First-principles data

TiMnO4 in No. 119 by rSCAN → maximum site-projected spin moment 2.828 μ_B
TlCrO2Cl2 in Pmm2 by LDA+U → maximum site-projected spin moment 2.955 μ_B
In4Al3P5Sb2 in No. 8, neutral Al vacancy (V(Al)) (site 3 of 3), supercell of 42 atoms by M06-SX → maximum site-projected spin moment 0.234 μ_B
MnS2 in Pm by hybrid DFT (HSE06) → maximum site-projected spin moment 3.301 μ_B; vs measured: MnS2 (Pa-3): ordered moment 5 μB (for Mn, 4.2 K)
LiCrSe2 in No. 166, (11-20) surface plane, 11.0 Å thick film by r²SCAN+rVV10 → maximum site-projected spin moment 3.099 μ_B
BaCoSO in No. 11 by BEEF-vdW → maximum site-projected spin moment 2.135 μ_B; vs measured: BaCoSO (orthorhombic, BaZnSO type, Cmcm): ordered moment 3.017 μB (single crystal, for Co, 100 K, neutron Laue diffraction refinement)
Cu2MnGeTe4 in Fmm2 by hybrid DFT (HSE06) → maximum site-projected spin moment 4.464 μ_B
Sc2Co3Al in No. 194, (10-10) surface plane, 8.7 Å thick film by DFT-PBEsol → maximum site-projected spin moment 0.939 μ_B
scheelite-type PrAsO4, (001) surface plane, 5.7 Å thick film by PBEsol+U → maximum site-projected spin moment 1.914 μ_B
Rb2ReCl6 in Fm-3m, (111) surface, 17.2 Å film by HSEsol (remark: not the ground state) → maximum site-projected spin moment 2.102 μ_B
AuCoO2 in No. 166, (11-20) surface plane, 12.9 Å thick film by DFT (r2SCAN) → maximum site-projected spin moment 2.641 μ_B
Se36S17I in No. 5 by BEEF-vdW → maximum site-projected spin moment 0.178 μ_B
NpSeO5, freestanding sheet by mBEEF → maximum site-projected spin moment 1.064 μ_B
Mg3HfTiMnN6 in No. 5 by PBEsol+SOC → maximum site-projected spin moment 2.695 μ_B, max. abs. orbital moment on a single atom 0.014 μ_B
Fe2Pd3Au in P4/mmm, (110) surface, 5.8 Å film by DFT (r2SCAN) → maximum site-projected spin moment 3.475 μ_B
Cs3K2AgSb2 in No. 166, Cd-on-Ag substitution (Cd(Ag)), 1 of 4 replaced by TASK → maximum site-projected spin moment 0.110 μ_B